Computed values

formula; symmetry; system; theory; atomic volume [Å³ per atom]; observed
MgPo; F-43m; -; HSE06; 36.7; -
Ga4NP3; R3m; -; PBEsol; 17.9; -
C4Hf3Mo; Cmmm; -; HSE06; 11.8; -
PtS3TeZr; P3m1; ε_biax = -0.5% in the (0001) plane; HSE06+D3(BJ); 21.2; -
TaTe; P-6m2; -; OFR2; 21.1; -
AgBaP; P-6m2; -; SCAN; 26.0; AgBaP (P63/mmc): volume 25.76 Å³/atom (diffraction)
Al2PAs; P-4m2; at 1 GPa; PBEsol+D3(BJ); 20.8; -
Cd2HgZn3S6; P3m1; -1% biaxial strain in the (10-10) plane; Stillinger-Weber (force field); 21.9; -
Ca2Ta2O7; Fd-3m; -; MS0; 13.0; volume 12.67 Å³/atom (diffraction)
CaNZn; P42/mmc; -; optB86b-vdW; 16.3; -
AsCl6MgTl; P312; -; LDA; 26.7; -
AgAlS2; R-3m; -; HSE06; 19.7; AgAlS2 (P3m1): volume 18.14 Å³/atom (diffraction)